Simulation summary

Crystal  Space group  Case  measured  Method  Remark  Result
CuGaSeTe  I212121  +2% (001) biaxial strain  -  LDA  -  softest optical mode frequency at q = 0 (negative if unstable) 59.32 cm-1
cubic Li3Bi  -  -1.2% (001) biaxial strain  -  CHGNet 0.3.0 (machine-learned potential)  -  strain-induced change in total energy -0.061 meV/atom; average in-plane stress (tensile positive) 0.063 GPa
HfTi4Se10  P-3m1  at 4.5 GPa  -  PBE+D3(BJ)  -  volume 20 Å³/atom
WReSe3Te  P3m1  at 6 GPa  -  vdW-DF  -  volume 22 Å³/atom
PtNiSi2  Pmc21  uniaxial strain ∥ [010]: -1%  -  PBE  -  volume 14 Å³/atom
BaCaSn2O6  Pmm2  -  -  SevenNet-l3i5 (machine-learned potential)  -  formation energy from the elements -2.1 eV atom⁻¹
rutile SnO2  -  -2% (001) biaxial strain  unstrained SnO2 (P42/mnm): volume 11.92 Å³/atom (diffraction)  MACE-MPA-0 (machine-learned potential)  -  volume 12 Å³/atom
Li6O2ClBr  P4/mmm  uniaxial strain ∥ [001]: +1.2%  -  PBE  -  softest optical mode frequency at q = 0 (negative if unstable) 105.8 cm-1; ⟨ε∞⟩ 3.377; directionally averaged long-wavelength refractive index 1.838; birefringence Δn (ne − no) 0.000
Mo4S5Se3  P3m1  +2% biaxial strain in (0001), no Poisson relaxation  -  GFN1-xTB (tight binding)  doubtful: it relaxed to a cell whose proportions differ from the given one's by over 8%  strain-induced change in total energy 7.954 meV/atom; average in-plane stress (tensile positive) 3.272 GPa
Rb3NbS4  I-42m  -  -  PBE  -  crystal density 2.402 g/cm^3; mean nearest-neighbour (NN) spacing 2.669 Å; lattice parameter a 7.081 Å; length of lattice vector c 13.17 Å; mean distance between the S site and its first-shell neighbors 2.291 Å
Ga2SeS  P3m1  -  -  WC  -  computed Eg 1.0 eV
B2NP  P-6m2  -  -  optB88-vdW  without LO-TO splitting  ω_max(Γ) 1331 cm-1
HfPtS4  P2/m  -  -  r²SCAN+rVV10  -  volume 21 Å³/atom
CrFe2Ni  P4mm  -  -  PET-OMat-S (machine-learned potential)  -  second-order elastic constant C11 306.9 GPa; second-order elastic constant C12 26.77 GPa; second-order elastic constant C13 75.85 GPa; second-order elastic constant C33 75.12 GPa; second-order elastic constant C44 90.58 GPa
MgHgZn3S5  R3m  -  -  SevenNet-l3i5+D3(BJ) (machine-learned potential)  -  K0 68 GPa
SnSi4C5  P3m1  +2% strain along [0001], no Poisson relaxation  -  HSE06@PBE  -  computed Eg^dir 3.335 eV
Hf2SSe3  -  two-dimensional crystal  -  rev-vdW-DF2  -  ionization potential (IP) 5.9 eV
antiperovskite Ag3SI  Pm-3m  -  volume 23.39 Å³/atom (diffraction)  PBE  -  volume 25 Å³/atom
LiMo3Se6  P-3m1  -  -  GFN1-xTB (tight binding)  doubtful: it relaxed to a cell whose proportions differ from the given one's by over 8%  second-order elastic constant C33 103.6 GPa; second-order elastic constant C44 18.22 GPa; ν (Hill average) 0.298
Li2VSe2  Fmm2  +2% biaxial strain in the (001) plane, other dimensions held  -  PBEsol  -  mean nearest-neighbour (NN) spacing 2.531 Å; distance from vanadium to the closest atom in its first coordination shell 2.491 Å; longest center-to-vertex distance in the V coordination polyhedron 2.535 Å
AuAgIn  F-43m  -  -  PET-OMAD-S (machine-learned potential)  -  softest optical mode frequency at q = 0 (negative if unstable) 106.7 cm-1
SnSi7  Pm  -  -  GFN1-xTB (tight binding)  -  volume 23 Å³/atom
InN  -  -  InN (F-43m): highest zone-centre phonon 457 cm⁻¹ (film, Raman scattering)  PBE  without LO-TO splitting  ω_max(Γ) 538 cm-1
fluorite-type MgF2  -  -  MgF2 (P42/mnm): band gap 12.2 eV  HSE06  -  computed Eg^dir 9.411 eV
marcasite-type RuP2  Pnnm  +3% uniaxial strain along [100]  -  LDA  -  strain-induced change in total energy 13.39 meV/atom; axial stress under uniaxial loading (tensile positive) 10.10 GPa
Sb3As  R-3m  +3% biaxial strain in (0001), no Poisson relaxation  -  LDA  -  softest optical mode frequency at q = 0 (negative if unstable) 49.43 cm-1
AgAu4Al  P-6m2  -  -  revTPSS  -  density of states within about 0.2 eV of the Fermi energy 0.281 states/eV per atom
α-CaH2  -  -  -  PBEsol+D3(BJ)  -  me* 0.71 m_0
InGa2AlSb4  R3m  -  -  PET-MAD-S 1.6 (machine-learned potential)  -  second-order elastic constant C44 21.99 GPa; ν (Hill average) 0.271; Vickers hardness (empirical model) 3.807 GPa; isotropic aggregate VP 3.920 km s⁻¹; isotropic aggregate VS 2.198 km s⁻¹; Debye temperature from elastic constants 232.9 K
VSn3S4Se4  P-3m1  -  -  PBE+D3(BJ)  -  density of states within about 0.4 eV of the Fermi energy 0.253 states/eV per atom; spin polarisation of the electronic states near the Fermi level 67.27 %; largest local magnetic moment (spin contribution) 1.286 Bohr magnetons
LiAg2  P-62m  uniaxial strain ∥ [1-100]: -1.2%  -  PBE  -  volume 17 Å³/atom
rock salt CsBr  Fm-3m  -  -  PBE  -  volume 51 Å³/atom